r²SCAN gives the (301) face of tetragonal Ta4Rh5 (I4/mmm) (outermost layer Ta, subsurface Ta2Rh5) a work function φ of 4.82 eV.

r2SCAN+rVV10 predicts that the (001) face of monoclinic Ba5Cd2Sb4O2 (C2/m) (outermost layer Cd, subsurface Sb) has a work function φ of 3.70 eV.

r²SCAN predicts that the (100) face of cubic quadruple perovskite LaMn7O12 (outermost layer 2 O, subsurface 2 O and 4 Mn) has a work function φ of 5.53 eV.

r²SCAN predicts that the (110) face of cubic aluminum (Fm-3m) (outermost layer half a plane of Al, subsurface Al) has a work function φ of 4.02 eV. Measurements on it find a work function of 4.28 eV (fcc, (110) face).

r²SCAN predicts that the (011) surface of Mg5ZrPd6 (Immm) (ending in Mg over Pd, Mg, Pd, Mg, Pd and Zr) has a work function φ of 3.34 eV.

r²SCAN gives the (10-11) face of hexagonal MnCu4In (P6_3mc) (outermost layer half a plane of Cu, subsurface 2 Cu and In) a work function φ of 4.37 eV.

r²SCAN gives the (100) surface of Sc6Sn2C (Fm-3m) (ending in Sc2Sn2 over Sc4C) a work function φ of 3.37 eV.

r²SCAN predicts that the (10-12) face of trigonal YbAl2Ge2 (P-3m1) (outermost layer Ge, subsurface Al) has a work function φ of 4.28 eV.

r²SCAN predicts that the (021) face of orthorhombic La2Ir3Ge5 (Ibam) (outermost layer La2Ir3Ge5, subsurface La2Ir3Ge5) has a work function φ of 3.98 eV.

r²SCAN predicts that the (101) face of tetragonal ErRh2Si2 (I4/mmm) (outermost layer Er, subsurface Rh) has a work function φ of 2.81 eV.

r²SCAN predicts that the (110) surface of A15 Ti3Ir (Pm-3n) (ending in Ti over Ti and Ir) has a work function φ of 3.78 eV.

r²SCAN gives the (10-10) surface of LaRh6Ge4 (P-6m2) (ending in La over 2 Rh) a work function φ of 2.60 eV.

r²SCAN gives the (102) face of orthorhombic Sc2NiCuGa4 (Amm2) (outermost layer half a plane of Sc, subsurface Ga) a work function φ of 4.19 eV.

r²SCAN gives the (110) face of tetragonal NdCr4Al8 (I4/mmm) (outermost layer NdCr2, subsurface 2 Al) a work function φ of 3.61 eV.

r²SCAN predicts that the (11-20) face of hexagonal Zr6CoAl2 (P-62m) (outermost layer 2 Zr, subsurface CoAl2) has a work function φ of 3.47 eV.

r²SCAN predicts that the (10-14) face of hexagonal CaGaSn (P6_3/mmc) (outermost layer Ga, subsurface Sn) has a work function φ of 4.05 eV.

r²SCAN gives the (001) surface of U2SbN2 (I4/mmm) (ending in half a plane of Sb over U) a work function φ of 5.11 eV.

r²SCAN gives the (10-10) surface of Y10IrAl3 (P63/mmc) (ending in Y over 2 Al) a work function φ of 3.39 eV.

r²SCAN gives the (021) face of orthorhombic Ba4Ir3O10 (Cmce) (outermost layer BaO, subsurface Ir) a work function φ of 3.13 eV.

r2SCAN+rVV10 predicts that the (10-14) face of rhombohedral InGeTe2 (R-3m) (outermost layer InGeTe2, subsurface InGeTe2) has a work function φ of 4.45 eV.

r²SCAN gives the (001) face of orthorhombic Pd4Si (Cmmm) (outermost layer half a plane of Pd, subsurface Pd2Si) a work function φ of 4.43 eV.

r²SCAN gives the (101) face of tetragonal Sr2NiPt3Al4 (P-4m2) (outermost layer half a plane of Sr, subsurface PtAl) a work function φ of 2.58 eV.

r²SCAN gives the (111) face of L21 Co2TaGa (outermost layer Co, subsurface Ta) a work function φ of 4.31 eV.

r2SCAN+rVV10 gives the (0001) surface of HgGeTe (P3m1) (ending in half a plane of Hg over Ge) a work function φ of 3.53 eV.